Calculated properties

formula, space group, case, experiment, method, remark, result
rhombohedral Bi2PbSn, #160, -, -, r2SCAN+rVV10, -, theoretical band gap 0.00 eV
trigonal CoNiSe2, #164, "(0001) biaxial strain, ε = -1%", -, PBEsol, -, ε_zz (z normal to the (0001) plane) 1.056 %
orthorhombic BaCaHf2O6, #38, -, -, rSCAN, -, effective mass of electrons 0.69 m0
trigonal platinum dibismuthide (PtBi2), #157, "(0001) biaxial strain, ε = -1.5%", unstrained PtBi2 (Pa-3): volume 25.09 Å³/atom (diffraction), PBEsol, -, average volume per atom 25.3 Å³ per atom
trigonal C2SiZr, #156, -, -, RPBE, doubtful, effective mass of electrons 0.66 m0
monoclinic Mg7O8Zn, #10, "(010) biaxial strain, ε = +3%", -, MACE-MPA-0+D3(BJ) (machine-learned potential), -, average volume per atom 9.8 Å³ per atom
MgO3Sn2, -, "atomically thin sheet, uniaxial strain ε_xx = +2%, x ∥ shortest lattice vector", -, HSE06@PBE, -, VBM depth below vacuum 5.54 eV
orthorhombic B2CoMn, #31, -, -, PBEsol, -, maximum first-shell bond length around cobalt 2.119 Å
rhombohedral Ge7Si3, #160, under uniaxial strain of -2% in the [11-20] direction, -, PBEsol, -, lattice constant c 48.54 Å; ρ 4.556 g/cm³; average distance from each atom to its closest neighbor 2.399 Å; smallest first-neighbour distance of germanium 2.393 Å; maximum first-shell bond length around germanium 2.454 Å; strain averaged over the two transverse directions 0.394 %
rhombohedral B2MgO6Zr, #148, "(0001) biaxial strain, ε = -1.5%", -, GLLB-SC, -, effective mass of electrons 2.26 m0
orthorhombic NbS8VW2, #25, -, -, PBE+D3(BJ), -, total magnetic moment per atom 0.10 Bohr magnetons per atom
RuPtNi2Si4, Pm, -, -, PBEsol, -, density of states within about 0.2 eV of the Fermi energy 0.346 states/eV per atom
bismite (bismuth oxide), -, "(010) biaxial strain, ε = -3%", -, PBEsol, -, effective mass of electrons 0.51 m0
nisbite (nickel diantimonide), -, "(010) biaxial strain, ε = -0.5%", -, PBE, -, maximum first-shell bond length around nickel 2.588 Å; ε_zz (z normal to the (010) plane) 0.281 %
KLaCr2O6, P4/mmm, at 4 GPa, -, r2SCAN, -, average volume per atom 11.0 Å³ per atom
tetragonal NiO4Y2, #139, -, -, MACE-MPA-0 (machine-learned potential), -, average volume per atom 12.8 Å³ per atom
Ni4Ag3In3, P2/m, +0.75% biaxial strain in the (100) plane, -, PBE, -, average volume per atom 17.5 Å³ per atom
rhombohedral MgSe2Zn, #166, -, -, PBE, -, cell length a 3.850 Å; lattice constant c 18.84 Å; ρ 5.100 g/cm³; average distance from each atom to its closest neighbor 2.707 Å
cubic hafnium nitride (HfN), #225, lattice fixed to that of InN, "unstrained HfN (cubic, Fm-3m): shear modulus 202 GPa; unstrained HfN (rock salt, Fm-3m): Young's modulus 498 GPa (orientation average from single-crystal elastic constants), C11 679 GPa, C12 119 GPa", PBE, -, density of states within about 0.2 eV of the Fermi energy 0.353 states/eV per atom; avg. Fermi velocity v_F 9.660 10⁵ m/s; G_VRH 110.6 GPa; Hill Young's modulus E_H 272.1 GPa; C11 346.9 GPa; C12 78.98 GPa
monoclinic InNb2O8Sc, #3, -, -, PBE, doubtful, directional harmonic mean hole mass ⟨1/m_h*⟩⁻¹ 2.529 m0
layered hexagonal aluminum nitride, -, -, "AlN (F-43m): smallest direct gap 5.93 eV (film, spectroscopic ellipsometry)", PBE, -, theoretical direct band gap 3.236 eV
orthorhombic PbSSeSn, #38, -, -, LDA, doubtful: it includes the strain energy of another functional's geometry, E_f -0.47 eV/atom
MnFePd2, I-4m2, -, -, PET-OMat-S (machine-learned potential), not the ground state, B_0 120 GPa
Ta2W2CN, P2/m, +1.5% uniaxial strain along [100], -, PBEsol, -, theoretical band gap 0.00 eV
tetragonal CaO6SrTi2, #123, -, -, rigid-ion Morse (force field), -, average volume per atom 11.7 Å³ per atom
hexagonal C4CrTi6Zr, #187, -, -, PBE, -, ρ 5.059 g/cm³; average distance from each atom to its closest neighbor 2.244 Å; cell length a 3.061 Å; lattice constant c 19.35 Å; average distance from the Zr site to its 6 nearest neighbors 3.061 Å
trigonal As2Cd2Sr, #164, -, -, PBE, -, theoretical band gap 0.28 eV
rhombohedral Co4Fe2SbSi, #166, -, -, MACE-MPA-0 (machine-learned potential), -, G_VRH 64.19 GPa; Hill Young's modulus E_H 174.1 GPa; C11 338.2 GPa; C12 152.5 GPa; C13 125.0 GPa; C33 335.2 GPa
monoclinic AsF4N2P, #8, -, -, PBE+D3(BJ), -, effective mass of electrons 0.94 m0
Sb2SnTe4, -, "atomically thin sheet, biaxial strain ε_∥ = +1.5%", -, revPBE+D3, -, directional harmonic mean hole mass ⟨1/m_h*⟩⁻¹ 0.536 m0
orthorhombic AlGa2In2Sb5, #21, -, -, r2SCAN, -, average volume per atom 31.5 Å³ per atom
cubic SnZr3, #225, lattice fixed to that of Ti3Sn, -, r2SCAN, without LO-TO splitting, highest Γ-point phonon frequency 239 1/cm